Calculated properties

TlNa4Br5 (space group Immm) by r²SCAN+rVV10 => density 4.11 g/cc, E_compound − E_competing phases 32 meV per atom, cohesive energy 3.03 eV atom⁻¹
Tl2GeTe4 (space group I222) by HSE06 hybrid DFT => calculated Eg^dir 0.80 eV
ScKTe2 (space group R-3m) by r2SCAN meta-GGA => volume per atom 32.6 Å^3/atom
brannerite-type MnV2O6 (space group C2/m), double counting: following, kelvin: 600 by PBEsol+DMFT at 600 K, paramagnetic => paramagnetic DFT+DMFT gap 1.8 eV, largest screened local moment along one axis from paramagnetic DMFT 4.8 μB, largest instantaneous local magnetic moment along one axis from DMFT 4.78 μB [expt.: MnV2O6 (C2/m): band gap = 1.31 eV (powder, diffuse reflectance)]